| Formula | Symmetry | System | Theory | Result | experimental value |
|---|---|---|---|---|---|
| Ca2IrRhAg | #8 | - | rev-vdW-DF2 | average DOS within approximately ±0.4 eV of the Fermi level 0.671 states/eV per atom | - |
| Pd3PtSi8 | #221 | - | AM05 | average DOS within approximately ±0.4 eV of the Fermi level 0.307 states/eV per atom | - |
| CaNi3Al2 | #191 | - | r2SCAN+rVV10 | average DOS within approximately ±0.4 eV of the Fermi level 0.429 states/eV per atom | - |
| Sr4NiPtZn2N2 | #139 | - | AM05 | average DOS within approximately ±0.4 eV of the Fermi level 0.645 states/eV per atom; E_mix (ref. Sr2NiZnN and Sr2PtZnN, both P4/mmm) -8.509 meV atom⁻¹ | - |
| Hf4GaPbAs6 | #121 | - | DFT (PBEsol) | average DOS within approximately ±0.4 eV of the Fermi level 0.395 states/eV per atom; G_VRH 50.31 GPa; VRH-averaged elastic modulus E 131.6 GPa; C11 247.8 GPa; C12 20.82 GPa; C13 69.51 GPa | - |
| CdSc2Zn | #123 | - | DFT (r2SCAN) | average DOS within approximately ±0.4 eV of the Fermi level 0.750 states/eV per atom; highest phonon frequency at q = 0 for the cell used in the calculation 226.8 cm⁻¹ | - |
| Ru2Ni3 | #12 | - | rVV10 | average DOS within approximately ±0.4 eV of the Fermi level 1.513 states/eV per atom; spin polarization near the Fermi level -19.09 %; maximum spin magnetic moment on a single atom 0.474 μB | - |
| Co2Ir2Ni | #8 | - | DFT (PBEsol) | average DOS within approximately ±0.4 eV of the Fermi level 1.416 states/eV per atom; spin polarization near the Fermi level -13.10 %; G_VRH 153.2 GPa; VRH-averaged elastic modulus E 388.9 GPa; highest phonon frequency at q = 0 for the cell used in the calculation 252.7 cm⁻¹; maximum spin magnetic moment on a single atom 1.073 μB | - |
| CuO | #29 | keeping the SnO lattice | rVV10 | average DOS within approximately ±0.4 eV of the Fermi level 0.875 states/eV per atom; spin polarization near the Fermi level -4.23 %; maximum spin magnetic moment on a single atom 0.206 μB | unstrained CuO (C2/c): ordered moment 0.64 μB (for Cu) |
| Cr3MoRu2 | #166 | - | HSE12s | average DOS within approximately ±0.4 eV of the Fermi level 0.663 states/eV per atom; G_VRH 127.3 GPa; VRH-averaged elastic modulus E 334.3 GPa; highest phonon frequency at q = 0 for the cell used in the calculation 388.0 cm⁻¹; E_mix (ref. Cr2Ru and Mo2Ru, both Fd-3m) -5.070 meV atom⁻¹; polycrystalline Poisson's ratio ν (Hill average) 0.313 | - |
| CaIn2Ge2 | #12 | - | DFT (r2SCAN) | average DOS within approximately ±0.4 eV of the Fermi level 0.118 states/eV per atom | - |
| Sc3Ru2Tl | P4/mmm | - | HISS | average DOS within approximately ±0.4 eV of the Fermi level 0.310 states/eV per atom | - |
| V3Cr4W5 | #44 | - | DFT (r2SCAN) | average DOS within approximately ±0.4 eV of the Fermi level 0.547 states/eV per atom; highest phonon frequency at q = 0 for the cell used in the calculation 314.7 cm⁻¹; E_mix (ref. VW3 and VCr3, both Fm-3m) 45.02 meV atom⁻¹ | - |
| MoSi5C6 | #156 | - | LDA (VWN) | average DOS within approximately ±0.4 eV of the Fermi level 0.185 states/eV per atom | - |
| Ta2VC3 | #123 | - | DFT (LDA) | average DOS within approximately ±0.4 eV of the Fermi level 0.445 states/eV per atom | - |
| L12 TiPd3 | - | - | DFT (PBEsol) | average DOS within approximately ±0.4 eV of the Fermi level 0.872 states/eV per atom; highest phonon frequency at q = 0 for the cell used in the calculation 256.1 cm⁻¹ | - |